First-principles data

Within r²SCAN+D3(BJ), I-AuBr (I41/amd) (+1.2% shear strain between [001] and [100]) is found to have a hole eff. mass (directional harmonic avg.) of 0.476 m0, an energy relative to the unstrained structure of 0.013 meV/atom and a shear stress τ of 0.015 GPa. Within GGA-PBE, Be₃O₄Pb (P6̄2c, No. 190) is found to have a G_VRH of 66.05 GPa, a Hill-averaged Young's modulus of 170.9 GPa, a stiffness matrix element C11 of 258.3 GPa, a stiffness matrix element C12 of 115.2 GPa and a stiffness matrix element C13 of 61.08 GPa. Within PET-OMAD-S (machine-learned potential), Al₂InN₄Y (P4̄2m, No. 111) (+1.5% (110) biaxial strain) is found to have an energy relative to the unstrained structure of 5.214 meV/atom and a mean biaxial stress (tension positive) of 4.168 GPa. Within GGA-PBEsol, Ba2TiSnO6 (Fm-3m) is found to have a cell volume per atom of 13 Å³ per atom. Fe₂Si₃Zr₃ (Cmcm, No. 63) was studied in GGA-PBE, where its ΔHf equals -0.8 eV per atom. NiVP2O8 (P21/m) was studied in r²SCAN, where its largest atomic spin magnetic moment equals 1.730 μ_B. LuRuB (P-62m) (+2% biaxial strain in the (0001) plane) was studied in PET-OMAD-S (machine-learned potential), where its energy relative to the unstrained structure equals 8.938 meV/atom and its mean biaxial stress (tension positive) equals 5.381 GPa. ordered Al₀.₇₅In₀.₂₅N (I4/mmm, No. 139) (uniaxially strained by +1.2% along [001]) was studied in GGA-PBEsol, where its average transverse strain equals -0.350 %. GeHfO₄ (P3̄m1, No. 164) (under 2 GPa) was studied in HSE06@PBE, where its calculated lowest direct band-gap energy E_dir equals 4.387 eV. Within GGA-PBE, AlGa₂In₃N₆ (P3m1, No. 156) is found to have a hole eff. mass (directional harmonic avg.) of 0.279 m0. In experiments on unstrained FeI3O9 (P63), the ordered moment is 4.08 μB (for Fe, 1.6 K, neutron powder diffraction). FeI₃O₉ (P6₃, No. 173) (uniaxially strained by +0.8% along [0001]) was studied in optB88-vdW (remark: not the ground state; doubtful), where its largest atomic spin magnetic moment equals 3.921 μ_B. Within PET-OMAD-S (machine-learned potential), ordered CdSe₀.₅Te₀.₅ (R3m, No. 160) (-1% (0001) biaxial strain) is found to have a cell volume per atom of 31 Å³ per atom. HfSi (Cmmm, No. 65) (Amm2 starting geometry) was studied in LDA, where its N(E) within ~0.4 eV of EF equals 0.519 states/eV per atom. ordered Ca₀.₅Sr₀.₅TiO₃ (Fm3̄m, No. 225) was studied in LDA, where its ΔHf equals -3.6 eV per atom. Within MACE-MPA-0 (machine-learned potential), LiAg7O4 (R-3m) (remark: without LO-TO splitting) is found to have a highest phonon wavenumber at q = 0 (without LO–TO splitting) of 682 cm^-1. Experimentally, BRe3 (Cmcm) has a = 2.89, b = 9.313, c = 7.258 Å (diffraction, on the paper's own axes). Experimentally, unstrained BRe3 (Cmcm) has a density of 19.4 g/cm³. BRe₃ (Cmcm, No. 63) (-0.75% (001) biaxial strain) was studied in r²SCAN, where its a-axis length equals 2.879 Å, its lattice constant b equals 9.282 Å, its cell parameter along the c axis equals 7.341 Å, its density ρ equals 19.28 g/cm3, its mean nearest-neighbor separation equals 2.219 Å and its shortest Re–X distance (X in the first shell) equals 2.205 Å. Within rev-vdW-DF2, Sn3Pb3SeS2Te3 (Cm) is found to have a calculated band gap Eg of 0.3 eV. ordered CaZr₀.₅Ti₀.₅O₃ (I4/m, No. 87) was studied in LDA (remark: doubtful), where its hole eff. mass (directional harmonic avg.) equals 0.736 m0. Experimentally, unstrained InN (P63mc) has a volume of 15.39 Å³/atom (diffraction). rock-salt InN (Fm-3m) (+0.8% uniaxial strain along [001]) was studied in GGA-PBEsol, where its cell volume per atom equals 13 Å³ per atom. O₉Pb₃TiZr₂ (Pm, No. 6) (-0.8% (010) biaxial strain) was studied in MACE-MPA-0 (machine-learned potential), where its energy relative to the unstrained structure equals 0.981 meV/atom and its mean biaxial stress (tension positive) equals -1.373 GPa. A 2D sheet of SSeW was studied in MACE-MPA-0 (machine-learned potential), where its ΔHf equals -0.7 eV per atom. Experimentally, MoO2 (P21/c) has a formation enthalpy of -588.9 kJ/mol (298 K). MoO₂ (Fd3̄m, No. 227) was studied in LDA (remark: doubtful: it includes the strain energy of another functional's geometry), where its ΔHf equals -2.0 eV per atom. Mo2Al2Cu (I4mm) was studied in SevenNet-0 (machine-learned potential) (remark: doubtful: it relaxed to a cell whose proportions differ from the given one's by over 8%; without LO-TO splitting), where its highest phonon wavenumber at q = 0 (without LO–TO splitting) equals 294 cm^-1. Within PBE+D3(BJ), MoS₂Se₂V (P3m1, No. 156) (+2.4% (0001) biaxial strain) is found to have a cell volume per atom of 19 Å³ per atom.